DFT results

formula & symmetry & case & functional & remark & result & experimental value \\
\hline
ZnCdSSe & P3m1 & -2.25% (0001) biaxial strain, out-of-plane dimension fixed & PBE0 & - & computed electronic band gap 2.5 eV & Cd0.5Zn0.5S0.5Se0.5 (wurtzite, P63mc): band gap 2.45 eV (film, 300 K, optical transmission) \\
TaSi2 & P6/mmm & - & MACE-MPA-0 (machine-learned potential) & - & relative total energy (P6222 phase taken as zero) 518.0 meV per atom & - \\
Zr₄CN₂ & I4/mmm & - & DFT (LDA) & - & electronic DOS in a window of about ±0.2 eV centered on the Fermi energy 0.498 states/eV per atom & - \\
PdTiGe₂ (palladium titanium germanide) & Pmm2 & - & DFT-PBE & - & density of states at the Fermi level 0.623 states/eV per atom; average electron speed at the Fermi level 3.653 10⁵ m/s & - \\
OsTcO₆ (osmium technetium oxide) & P4/mmm & +1% strain applied along the [001] axis & DFT-PBEsol & - & computed electronic band gap 0.0 eV & - \\
CuCl (copper chloride) & - & atomically thin sheet & DFT-PBEsol & - & IP 5.4 eV & - \\
BSb & P-6m2 & - & rev-vdW-DF2 & - & volumetric mass density 4.775 g/cc; average nearest-neighbor distance ⟨dNN⟩ 2.151 angstrom; unit-cell parameter a 3.726 angstrom; ⟨dNN⟩ (Sb site, 3-fold coordination) 2.151 angstrom & - \\
Co-Ni-Fe compound CoNi₂Fe₃ & P3m1 & - & DFT-PBE & doubtful: it includes the strain energy of another functional's geometry & E_form 0.0 eV atom⁻¹ & - \\
SnSi₇ (tin silicide) & R3m & +2% equibiaxial strain in (0001) & DFT-PBE & - & unit-cell parameter a 4.043 angstrom; lattice parameter c 38.73 angstrom; volumetric mass density 2.865 g/cc; average nearest-neighbor distance ⟨dNN⟩ 2.398 angstrom; minimum first-shell distance around Si 2.356 angstrom; longest center-to-vertex distance in the Si coordination polyhedron 2.621 angstrom & - \\
TiLaO₂S & P4/mmm & - & DFT-r2SCAN & - & electronic DOS in a window of about ±0.2 eV centered on the Fermi energy 0.373 states/eV per atom & - \\
Ca3Ga & Fm-3m & at 6 GPa & DFT (LDA) & - & V/N 24 Å^3/atom & - \\
In₃Na₅O₄ (indium sodium oxide) & Pmm2 & +1% strain along the [010] axis, no transverse cell relaxation & revPBE & - & E(ε) − E(0) 0.286 meV per atom; uniaxial stress σ (positive in tension) 0.470 GPa & - \\